[PBEsol] Ca2FeO3 (P-3m1): E_f = -2.27 eV atom⁻¹
[MACE-MPA-0 (machine-learned potential)] TaSnSe2 (P-6m2), -1.5% uniaxial strain along [1-100]: atomic volume = 23.9 A^3/atom
[HSE06] AgAuCuTaTe4 (P222): E_f = -0.36 eV atom⁻¹
[r2SCAN] zirconium titanate (C2), -1.5% (001) biaxial strain: lowest optical phonon frequency at Γ (imaginary shown as negative) = 85.66 1/cm, mean κ_lat (T = 300 K) = 4.198 W/mK, directionally averaged lattice thermal conductivity at 300 K without isotope scattering = 4.206 W/mK
[r2SCAN] Ca2AgGa (P4/mmm) (remark: doubtful): mean magnitude of the group velocity on the Fermi surface = 5.911 10⁵ m/s
[PBEsol] Mg3Y3CuSi2 (P-62m): bulk modulus B0 = 75 GPa
[HSE06] BaLa2Ru (R3m): calculated E_gap = 0.00 eV
[r²SCAN+rVV10] AgCuCdGeSe4 (I-4) (remark: doubtful: the gap is so narrow that the bands may be crossed or inverted): calculated E_gap = 0.13 eV
[HSE06] Cu2MnZrSe4 (Fmm2): calculated E_gap = 2.13 eV
[PBEsol] ZrCuSi (P-6m2): average DOS within approximately ±0.4 eV of the Fermi level = 0.556 states/eV per atom, ω_max(Γ) of the simulation cell = 401.6 1/cm, c-axis Drude plasma frequency = 4.465 eV, directionally averaged resistivity–mean free path product = 11.66 10⁻¹⁶ Ω m², basal-plane ρλ = 11.86 10⁻¹⁶ Ω m², out-of-plane (c-axis) ρλ product = 11.27 10⁻¹⁶ Ω m²
[WC] CaY3 (P4/mmm): atomic volume = 32.8 A^3/atom
[r2SCAN] HfCoNiSi3 (R3m), at p = 8 GPa: average DOS within approximately ±0.2 eV of the Fermi level = 0.311 states/eV per atom
[r²SCAN+SOC] Zr3BN (R-3): calculated E_gap = 0.00 eV
[LAK] CsHI2 (C2/c): calculated minimum direct band gap = 4.376 eV
[rigid-ion Morse (force field)] lithia (Pnma), -1.2% (001) biaxial strain: atomic volume = 7.6 A^3/atom [expt.: unstrained Li2O (Fm-3m): volume 8.18 Å³/atom (diffraction)]
[r2SCAN] Cs2PdTe2 (Immm): hole effective mass mh* harmonically averaged over directions = 0.790 mₑ